DFT results

Compound	Symmetry	System	Functional	Remark	Result	measured
AgBi6S9	C2/m	-	r2SCAN+rVV10	-	crystal density 6.83 g cm⁻³; formation energy ΔEcp relative to the most competing phases 46 meV/atom; atomization energy per atom 3.26 eV/atom; DOS at EF 0.13 per eV per atom	-
Hf2NTi (010)	#20	-	r²SCAN	-	γ_surf 2.35 J/m^2	-
AlFe6Ga2	#164	-	r²SCAN	-	largest atom-resolved magnetic moment 2.79 μ_B; μ0M 1.56 T; absolute DOS spin polarization at EF 63 %; energetic preference for ferromagnetism over the lowest-lying alternative ordering 35 meV per magnetic atom	-
AsBiHg	#31	-	r2SCAN+rVV10, for its lowest face	-	surface energy γ 0.42 J/m^2; work function Φ 4.10 eV	-
CrGe2Hf	#55	-	r²SCAN	-	largest atom-resolved magnetic moment 2.60 μ_B; μ0M 0.00 T; absolute DOS spin polarization at EF 0.00 %	-
Al2O4Zn spinel	-	-	r2SCAN0	-	calculated minimum direct band gap 7.33 eV; crystal density 4.70 g cm⁻³; formation energy ΔEcp relative to the most competing phases -70 meV/atom	density 4.62 g/cm³ (gahnite, 298 K, specific gravity)
Ba9Nb10O30 (1-20)	#2	-	r²SCAN	-	γ_surf 1.18 J/m^2	-
ordered CdSiAs0.5P1.5	#5	-	HSE06 with spin-orbit coupling	-	calculated band gap 1.89 eV	-
Ca2Si5N8	Cc	-	HSE	-	magnetization M 0.00 Bohr magnetons per atom	-
cubic NZr	-	no spin	r2SCAN+rVV10	-	formation energy from the elements -2.02 eV/atom	NZr (Fm-3m): formation enthalpy -365.5 kJ/mol (298 K)
Au2S	#224	-	B3LYP	-	calculated band gap 3.21 eV	-
CoFe4O8Zn (110)	#216	on: cation	r2SCAN+U	with the H2O split	H2O adsorption energy at a metal or metalloid cation site -2.01 eV; ΔΔE_ads(H2O − NH3) at a metal/metalloid ion site -0.22 eV	-
ordered Cd0.8Zn0.2S	#36	-	r²SCAN	-	formation energy from the elements -0.84 eV/atom	-
Ca3Ir	Pnma	(010) surface	r²SCAN	-	γ_surf 0.55 J/m^2	-
CdPo	F-43m	-	r2SCAN+rVV10	-	mean atomic volume 37.7 A^3/atom	volume 37.01 Å³/atom (diffraction)
Al12C4SZr12	#216	no spin	r²SCAN	-	crystal density 5.13 g cm⁻³; atomization energy per atom 5.65 eV/atom; DOS at EF 0.705 per eV per atom	-
ilmenite NiTiO3	R-3	ion: Cu, by: interstitial, directions: 1	a search for hops corrected in HSE06 (with a learned potential, which alone relaxed some or all structures)	-	Em (Cu_i, lowest-barrier path, HSE06) 1.552 eV	-
PtTe31Zr32	#8	no spin	r²SCAN	-	formation energy from the elements -0.99 eV/atom	-
Fe2GaY	#51	-	r²SCAN	-	mean atomic volume 17.1 A^3/atom	-
CaPd2Si2 (112)	#139	sites: 1	RPA, on RPBE's structures	-	E_ads(H) from the RPA -0.44 eV; adsorption energy of CO in the random phase approximation -0.30 eV; ΔE_H* − ΔE_CO* at the RPA level -0.14 eV	-
O9RaSi4	#150	-	r²SCAN	-	crystal density 4.76 g cm⁻³; formation energy ΔEcp relative to the most competing phases 32 meV/atom; atomization energy per atom 6.32 eV/atom	-
Ga2Te5	#12	-	r²SCAN	-	magnetization M 0.00 Bohr magnetons per atom	-
HfTi2	#191	-	r²SCAN	-	calculated band gap 0.00 eV	-
W3MoSe8	P-6m2	(0001) surface	r2SCAN+rVV10	-	E_vac − E_CBM (semilocal DFT) 4.00 eV; ionization potential (semilocal DFT) 5.07 eV	-